Computed values

* 1T-NbS2 (P-3m1, no. 164), 2 GPa: r2SCAN+rVV10+SOC volume 19 Å³/atom
* Mg4La2AuAg (Amm2, no. 38), Amm2 atomic arrangement with 67% mixed pairs: DFT-PBEsol volume 24 Å³/atom
* CoFe7 (Fm-3m): DFT (r2SCAN) volume 12 Å³/atom
* Mg5OSe4 (Immm, no. 71): MS2 volume 18 Å³/atom
* CSe2 (P42/mnm): r2SCAN+D3(BJ) volume 31 Å³/atom
* Cu2SiSe3 (Cc, no. 9), -0.8% equibiaxial strain in (010): DFT (r2SCAN) volume 20 Å³/atom
* SbGaO3 (Pm-3m, no. 221): DFT-PBEsol volume 11 Å³/atom
* AgBC4As4 (P-43m): r2SCAN+D4 volume 30 Å³/atom
* MnZn3S2Te2 (R-3m, no. 166): DFT (r2SCAN) volume 20 Å³/atom
* MoWIr6Ge8 (R3, no. 146), 12 GPa: SevenNet-l3i5 (machine-learned potential) volume 14 Å³/atom
* Zr2Zn3Al3 (Pmmm), +0.75% biaxial strain in the (100) plane: DFT (r2SCAN) volume 17 Å³/atom
* Ti2CN (P-3m1, no. 164), P-3m1 atomic arrangement with 100% mixed pairs: PET-OMat-S (machine-learned potential) volume 10 Å³/atom
* SrCaIrPtSn4 (Amm2, no. 38), -1% equibiaxial strain in (001): HISS volume 23 Å³/atom
* Pb2CdSnS4 (P4mm, no. 99): DFT-PBEsol volume 24 Å³/atom
* Pt2NiAgCo8 (P2/m, no. 10), uniaxial strain ε = +2% along [010]: EAM (force field) volume 12 Å³/atom
* In2Te3 (Cmc21), +1% biaxial strain in the (001) plane: BEEF-vdW volume 38 Å³/atom [lab value: unstrained In2Te3 (F-43m): volume = 35.18 Å³/atom (diffraction)]